NbW8 (space group I4/mmm, #139), under biaxial strain of +3% in the (001) plane by MACE-MPA-0 (machine-learned potential) => volume 16.8 Å3/atom
C8H7BrO2Ru (space group P-1), at 2 GPa by HSE06+D3(BJ) => volume 10.5 Å3/atom [observed: C8H7BrO2Ru (P-1) at ambient pressure: volume 12.71 Å³/atom (298 K, diffraction)]
Ca4PbBi2O2 (space group Pmm2, #25) by DFT-PBEsol => volume 24.4 Å3/atom
CaSeO3 (space group P21/c, #14) by DFT-PBEsol => volume 14.0 Å3/atom
BaLaTi2N5 (space group P4/mmm, #123) by DFT-r2SCAN => volume 14.3 Å3/atom
W3CAs (space group Cmcm, #63) by DFT-r2SCAN => volume 13.7 Å3/atom
TaCo4Al5 (space group P4/mmm, #123), under biaxial strain of +0.5% in the (001) plane by HISS => volume 12.1 Å3/atom
Ba2SiGeTe6 (space group P1, #1) by SevenNet-l3i5 (machine-learned potential) => volume 38.5 Å3/atom
Hf2Mn3Ga (space group R-3m, #166), under 10 GPa by DFT-PBEsol => volume 13.5 Å3/atom
SrMgZnSi2 (space group P4/nmm, #129) by PET-OMat-S (machine-learned potential) => volume 21.1 Å3/atom
Lu2FeO4 (space group I4/mmm, #139) by DFT-r2SCAN (remark: doubtful) => volume 11.7 Å3/atom
Ti8V (space group I4/mmm, #139) by MACE-MPA-0 (machine-learned potential) => volume 16.6 Å3/atom